DFT results

[DFT-LDA] Cs2LiBiCl6 (space group Fm-3m), lead atom occupying a bismuth lattice site, site fraction 1/4 (remark: doubtful: it includes the strain energy of another functional's geometry): substitution energy = 0.9 eV
[HSE06 hybrid DFT] Zr3O (space group P6322), zinc atom occupying a zirconium lattice site, site fraction 1/18: substitution energy = 1.0 eV
[r²SCAN+rVV10] KBr3 (space group R-3m), chlorine atom occupying a bromine lattice site (2-fold site), site fraction 1/24: substitution energy = 0.3 eV
[rVV10] InAlS3 (space group Cmc21), two-dimensional structure, 3-layer: cleaving energy = 0.4 J/m^2
[SevenNet-0 (machine-learned potential)] Zr4NO (space group I41md): volume = 16 Å³ per atom
[DFT-LDA] wurtzite-stannite Cu2CdGeS4 (space group Pmn21), silver atom occupying a cadmium lattice site, site fraction 1/4: computed largest Eg near the Fermi energy = 0.464 eV, computed gap between the highest occupied and lowest unoccupied levels = 0.000 eV; vs lab value: undoped Cu2CdGeS4 (orthorhombic wurtzite-like, Pmn21): band gap 2.05 eV (quoted from earlier experiment)
[r2SCAN meta-GGA] Cd2ZrScBi2 (space group P-4m2): density of states N(E) averaged over approximately EF ± 0.4 eV = 0.569 states/eV per atom, formation energy referenced to the P4/nmm phases of CdScBi and CdZrBi = 34.17 meV per atom
[PBEsol+SOC] AlN (space group F-43m), cobalt atom occupying an aluminum lattice site, x_Co = 3.7%: total spin magnetic moment of the cell = 3.995 μB, max. atomic spin moment ms = 2.618 μB, maximum absolute local orbital moment = 0.096 μB
[r2SCAN meta-GGA] perovskite GdVO3(100) slab, slab thickness = 5.6 Å (remark: not the ground state): max. atomic spin moment ms = 6.776 μB
[DFT-LDA] FeGaAl (space group I4mm), (100) surface, 12.1 Å film: max. atomic spin moment ms = 2.313 μB
[TASK] YAgOSe (space group R-3m), (11-20) surface, 9.9 Å film: computed minimum direct band gap = 1.992 eV
[rVV10] Co2CrS4 (space group P-42m): elastic tensor component C13 = 20.15 GPa, elastic tensor component C33 = 31.33 GPa, elastic tensor component C44 = 5.32 GPa, frequency of the highest optical mode at Γ in the computed cell = 465.6 cm-1, max. atomic spin moment ms = 0.750 μB, isotropic Poisson ratio (VRH) = 0.315
[r2SCAN meta-GGA] MoReS2Te2 (space group Imm2), neutral antisite sulfur on the rhenium sublattice, 24-atom cell, μi = μi(pure element): E_form = 3.0 eV
[DFT (PBEsol)] PdNiAuIn2(11-20) slab (space group P3m1), slab thickness = 8.7 Å: E_vac − EF = 4.5 eV
[MACE-MPA-0+D3(BJ) (machine-learned potential)] YAl3C3 (space group P63/mmc), Sn substituting for Al (3-fold site), 1 in 18: substitution energy = 2.5 eV
[r2SCAN meta-GGA] RuRh3(100) slab (space group I4/mmm), slab thickness = 7.5 Å: surface energy γ = 2.8 J/m^2